DFT results

HSE06 hybrid DFT predicts that the (100) surface of Sc2Si3 (space group Fdd2) (6.7 Å film) (remark: doubtful: it includes the strain energy of another functional's geometry) has a surface energy of 1.1 J/m2. HSE06 hybrid DFT gives Ge_{Cu} in delafossite ScCuO2 (space group R-3m, no. 166) (1 in 7) (remark: doubtful: a missing or small moment may come from starting with too little spin, or none) a theoretical widest gap near the Fermi level of 1.925 eV and a theoretical gap between filled and empty levels of 0.000 eV. In the lab, undoped ScCuO2 (3-layer polytype, R-3m) shows an optical gap of 3.88 eV (powder, UV-vis absorption spectra). r2SCAN meta-GGA predicts that neutral Vac_{O} (next to 2 B) in SrBPO5 (space group P3121, no. 152) (24-atom cell, from the pure elements) has a formation energy of 6.5 eV. DFT (PBEsol) predicts that Sc3As2S(10-10) surface (space group P-3m1, no. 164) (16.3 Å film) has a surface energy of 2.0 J/m2.